## NbNaS2 (P-6m2, #187)
PBEsol results
atomic volume: 18 Å³ per atom
observed: NbNaS2 (P63/mmc): volume 17.81 Å³/atom (diffraction)

## AlWTiC (P-3m1, #164)
PET-OMat-S (machine-learned potential) results
atomic volume: 14 Å³ per atom

## PdRh4Si2 (R-3m, #166)
MACE-MPA-0 (machine-learned potential) results
atomic volume: 14 Å³ per atom

## Ga2Se2Te (I41md, #109), (100) biaxial strain, ε = -1%
MS-PBEl results
atomic volume: 30 Å³ per atom
observed: unstrained Ga2Se2Te (I41md): volume 28.26 Å³/atom (diffraction)

## C6H4Br2O2S (Pc, #7)
HSE06+D3 results
atomic volume: 14 Å³ per atom

## Ga2SSeTe (Cm, #8)
SevenNet-l3i5 (machine-learned potential) results
atomic volume: 28 Å³ per atom

## Ba4Hf3O10 (I4/mmm)
r²SCAN results
atomic volume: 15 Å³ per atom

## Al2Co3Zr (P4/mmm, #123)
PBEsol results
atomic volume: 13 Å³ per atom

## Al3NiNb2 (P63/mmc, #194), (10-10) biaxial strain, ε = +2.4%
PBEsol results
atomic volume: 15 Å³ per atom

## SiBiTe3 (R-3, #148)
rev-vdW-DF2 results
atomic volume: 33 Å³ per atom

## Al2CuCoAg2Ti2 (P-4m2, #115)
PBEsol results
atomic volume: 14 Å³ per atom

## WCaSe4 (I41/a, #88)
r²SCAN results
atomic volume: 28 Å³ per atom

## PbMgSe2 (I-42d, #122)
PBEsol results
atomic volume: 32 Å³ per atom

## pyrite-type PtN2, (111) biaxial strain, ε = -1.5%
LDA results
atomic volume: 9 Å³ per atom

## La2O3 (Pnma, #62)
HSE06 results
atomic volume: 16 Å³ per atom
observed: La2O3 (Ia-3): volume 18.62 Å³/atom (diffraction)

## Pt2Ni3TiAl6 (Amm2)
PBEsol results
atomic volume: 13 Å³ per atom

## orthorhombic SnTi3, under 4 GPa pressure
PET-OMAD-S (machine-learned potential) results
remark: doubtful: it relaxed to a cell whose proportions differ from the given one's by over 8%
atomic volume: 17 Å³ per atom

## NiIrPt (P3m1, #156)
HSE06 results
remark: doubtful
atomic volume: 14 Å³ per atom

## ZnNaSb (P4/nmm, #129), (001) biaxial strain, ε = +1.5%
MACE-MPA-0 (machine-learned potential) results
atomic volume: 26 Å³ per atom
observed: unstrained ZnNaSb (P4/nmm): volume 24.61 Å³/atom (diffraction)

## Zr5SSe9 (P3m1)
rVV10 results
atomic volume: 26 Å³ per atom

## Si4NbC3N2 (R-3m, #166)
SevenNet-0 (machine-learned potential) results
atomic volume: 9 Å³ per atom

## RhIr2S8 (P-1, #2)
PET-OMAD-S (machine-learned potential) results
atomic volume: 16 Å³ per atom

## Ba2SO (Pmma, #51), ordered, space group P2/m, 50% unlike pairs
HSE06 results
atomic volume: 26 Å³ per atom

## AlZn2CuTe4 (Fmm2, #42)
HSE06 results
atomic volume: 28 Å³ per atom

## RbLiH2Br2Cl2 (C2), +2.4% uniaxial strain along [010]
HSE06 results
atomic volume: 27 Å³ per atom

## Pt10Mn (C2/m, #12)
PBEsol results
atomic volume: 15 Å³ per atom

## PbSnO3 (P4/mbm)
MACE-MPA-0 (machine-learned potential) results
atomic volume: 14 Å³ per atom
observed: PbSnO3 (Fd-3m): volume 15.39 Å³/atom (diffraction)

## ZnMgSe2 (P3m1, #156), +1.5% [0001] uniaxial strain
r²SCAN results
atomic volume: 25 Å³ per atom

## TlGeTe3 (P21/m, #11), under 1.5 GPa pressure
r²SCAN results
remark: doubtful: the cells may differ in a second way, such as a distortion that only some of them made, so their differences needn't come from the stated change
atomic volume: 30 Å³ per atom

## Zr2N2O (I4/mmm)
MS0 results
atomic volume: 18 Å³ per atom

## Ga3AlPt4Mg2 (C2/c, #15)
PET-OMAD-S (machine-learned potential) results
atomic volume: 17 Å³ per atom

## Al5Cu4Rh (C2/m, #12)
HSE06 results
atomic volume: 14 Å³ per atom